Computed values

Within vdW-DF-cx, matlockite-type SrClF (P4/nmm) is found to have a single-crystal elastic constant C33 of 77.8 GPa, a single-crystal elastic constant C44 of 29.2 GPa and a single-crystal elastic constant C66 of 32.4 GPa. When SrClF (P4/nmm) is measured, the C33 is 76.8 GPa (ultrasonic and Brillouin scattering), the C44 is 28.7 GPa (ultrasonic and Brillouin scattering) and the C66 is 31.5 GPa (ultrasonic and Brillouin scattering).
Within revTPSS, CsCl-type CdTm is found to have a single-crystal elastic constant C33 of 88.8 GPa, a single-crystal elastic constant C44 of 53.6 GPa and a single-crystal elastic constant C66 of 53.6 GPa.
Th3P4-type La₃S₄ was studied in PBE+D3, where its single-crystal elastic constant C33 equals 132 GPa, its single-crystal elastic constant C44 equals 34.7 GPa and its single-crystal elastic constant C66 equals 34.7 GPa.
L12 Ni₃Si was studied in BEEF-vdW, where its single-crystal elastic constant C33 equals 296 GPa, its single-crystal elastic constant C44 equals 127 GPa and its single-crystal elastic constant C66 equals 127 GPa.
Within vdW-DF2, zircon-type DyO₄V is found to have a single-crystal elastic constant C33 of 279 GPa, a single-crystal elastic constant C44 of 45.0 GPa and a single-crystal elastic constant C66 of 18.4 GPa. In the lab, it shows a C66 of 15 GPa.
Within DFT (r2SCAN), hcp Ho is found to have a single-crystal elastic constant C33 of 88.1 GPa and a single-crystal elastic constant C44 of 29.5 GPa. As measured, Ho (P63/mmc) has a C33 of 79.6 GPa (single crystal) and a C44 of 25.9 GPa (single crystal).
V (Im-3m) was studied in LAK, where its single-crystal elastic constant C33 equals 215 GPa, its single-crystal elastic constant C44 equals 61.7 GPa and its single-crystal elastic constant C66 equals 61.7 GPa. In experiments on V (Im-3m), the C44 is 42.6 GPa (cubic, single crystal, 293 K).
Within r2SCAN+rVV10, cubic Cl₃MnTl is found to have a single-crystal elastic constant C33 of 74.1 GPa, a single-crystal elastic constant C44 of 19.0 GPa and a single-crystal elastic constant C66 of 19.0 GPa.
Within BEEF-vdW, Ti2AlN (P63/mmc) is found to have a single-crystal elastic constant C33 of 291 GPa, a single-crystal elastic constant C44 of 128 GPa and a single-crystal elastic constant C66 of 121 GPa.
Within AM05, huanzalaite (MgO₄W) is found to have a single-crystal elastic constant C33 of 275 GPa, a single-crystal elastic constant C44 of 71.6 GPa and a single-crystal elastic constant C66 of 40.3 GPa.
Within revPBE+D3, half-Heusler TiCoSb (F-43m) is found to have a single-crystal elastic constant C33 of 299 GPa, a single-crystal elastic constant C44 of 78.7 GPa and a single-crystal elastic constant C66 of 78.7 GPa.
AlB2-type B₂Sc was studied in r2SCANh, where its single-crystal elastic constant C33 equals 410 GPa, its single-crystal elastic constant C44 equals 193 GPa and its single-crystal elastic constant C66 equals 239 GPa.
Within revPBE, Be₁₂Ti (I4/mmm) is found to have a single-crystal elastic constant C33 of 282 GPa, a single-crystal elastic constant C44 of 123 GPa and a single-crystal elastic constant C66 of 112 GPa.
Within SCAN, fluorite-type AuGa₂ is found to have a single-crystal elastic constant C33 of 123 GPa, a single-crystal elastic constant C44 of 30.5 GPa and a single-crystal elastic constant C66 of 30.5 GPa.
Within MS2, cubic Laves phase LaAl2 (Fd-3m) is found to have a single-crystal elastic constant C33 of 150 GPa, a single-crystal elastic constant C44 of 42.4 GPa and a single-crystal elastic constant C66 of 42.4 GPa.
Within vdW-DF2, Ca4Al6WO16 (I-43m) is found to have a single-crystal elastic constant C33 of 106 GPa, a single-crystal elastic constant C44 of 51.7 GPa and a single-crystal elastic constant C66 of 51.7 GPa.